{"formula": "Mo4SSe7", "sg": "Cm, #8", "case": "under 3 GPa pressure", "xc": "PBE+D3(BJ)", "d_max from S to its first coordination shell [Å]": 2.399, "ΔV/V_0 [%]": -4.793}
{"formula": "14H-silicon carbide", "sg": "P3m1, #156", "case": "-2.4% (0001) biaxial strain", "xc": "GLLB-SC", "effective mass of electrons [m_e]": 0.53, "experiment": "unstrained SiC (alpha, wurtzite, P63mc): electron mass = 0.6 m_e (300 K)"}
{"formula": "GeSnO4", "sg": "F-43m, #216", "xc": "PBEsol", "atomic volume [Å3/atom]": 24.9}
{"formula": "Co2MoB4", "sg": "Immm, #71", "case": "ε_biax = +3% in the (010) plane, all other strains zero", "xc": "AM05", "DOS near E_F (about ±0.2 eV) [states/eV per atom]": 0.286, "strain-induced change in total energy [meV per atom]": 33.14, "average in-plane stress (σ_xx + σ_yy)/2 (tensile > 0) [GPa]": 20.87}
{"formula": "WTiGe2Si2", "sg": "Amm2, #38", "xc": "PBEsol", "DOS near E_F (about ±0.2 eV) [states/eV per atom]": 0.383}
{"formula": "Ga2B2N3P", "sg": "P3m1, #156", "xc": "PBE+D3(BJ)", "volumetric mass density [g cm⁻³]": 4.211, "average nearest-neighbor distance [Å]": 1.886, "lattice parameter a [Å]": 2.631, "c-axis lattice parameter [Å]": 15.39, "mean distance between the Ga site and its first-shell neighbors [Å]": 2.522}
{"formula": "WC-type niobium nitride", "xc": "r2SCAN", "N(E_F) [states/eV per atom]": 0.083}
{"formula": "CuMgN", "sg": "F-43m, #216", "xc": "PBEsol", "atomic volume [Å3/atom]": 11.0}
{"formula": "SnSi7", "sg": "P-43m, #215", "xc": "PET-OMat-S (machine-learned potential)", "lowest optical-branch frequency at the BZ center (negative for an imaginary mode) [1/cm]": 97.62}
{"formula": "B1 hafnium carbide", "case": "+1% (001) biaxial strain", "xc": "PBE+SOC", "calculated band gap [eV]": 0.00}
{"formula": "InGaS2", "sg": "I222", "xc": "MACE-MPA-0 (machine-learned potential)", "remark": "without LO-TO splitting", "highest phonon wavenumber at q = 0 (without LO–TO splitting) [1/cm]": 340}
{"formula": "Nb2LiNaO6", "sg": "R3, #146", "xc": "PET-OMAD-S (machine-learned potential)", "atomic volume [Å3/atom]": 11.4}
{"formula": "TiVO4", "sg": "Cmmm", "xc": "LDA", "net magnetization [μB per atom]": 0.17}
{"formula": "cubic perovskite barium zirconate", "case": "+2.25% strain applied along the [001] axis", "xc": "rigid-ion Morse (force field)", "strain-induced change in total energy [meV per atom]": 7.323, "uniaxial stress (+ tensile, − compressive) [GPa]": 6.775}
{"formula": "Sc3InN4", "sg": "Pm-3m", "xc": "PBE", "remark": "doubtful", "formation energy from the elements [eV/atom]": -1.29}
{"formula": "fluorite-type cobalt disilicide", "case": "-3% (001) biaxial strain", "xc": "PBEsol", "DOS near E_F (about ±0.2 eV) [states/eV per atom]": 0.345, "average Fermi velocity [10⁵ m/s]": 7.256, "strain-induced change in total energy [meV per atom]": 16.56, "average in-plane stress (σ_xx + σ_yy)/2 (tensile > 0) [GPa]": -6.904}
{"formula": "In2RuLi", "sg": "Fm-3m, #225", "xc": "PBEsol", "lattice parameter a [Å]": 6.426, "volumetric mass density [g cm⁻³]": 8.450, "average nearest-neighbor distance [Å]": 2.783, "shortest Li–neighbor distance in the first coordination shell [Å]": 2.783, "d_max from Li to its first coordination shell [Å]": 2.783, "experiment": "a = 6.439 Å (diffraction)"}
{"formula": "MoWN2", "sg": "P3m1, #156", "case": "+1.5% strain applied along the [0001] axis", "xc": "PBE", "calculated band gap [eV]": 0.00}
{"formula": "rutile-type zirconia", "xc": "PBEsol", "remark": "doubtful", "effective mass of electrons [m_e]": 0.79}
{"formula": "Ga5In3Se6S2", "sg": "P3m1, #156", "case": "ε_biax = +2% in the (0001) plane, all other strains zero", "xc": "LDA", "calculated band gap [eV]": 0.25}
{"formula": "PdLi2P2O7", "sg": "Imma, #74", "case": "+2.25% strain applied along the [100] axis", "xc": "PBE", "strain-induced change in total energy [meV per atom]": 0.367, "uniaxial stress (+ tensile, − compressive) [GPa]": 0.532}
{"formula": "C11b molybdenum disilicide", "xc": "LDA", "DOS near E_F (about ±0.2 eV) [states/eV per atom]": 0.084}
{"formula": "TiAgTl2F6", "sg": "Fm-3m, #225", "case": "+1.5% (001) biaxial strain", "xc": "PET-OMat-S (machine-learned potential)", "atomic volume [Å3/atom]": 18.0}
{"formula": "Ni5Fe", "sg": "P-3m1, #164", "case": "+1.2% strain applied along the [0001] axis", "xc": "PBE", "average transverse strain [%]": -0.259}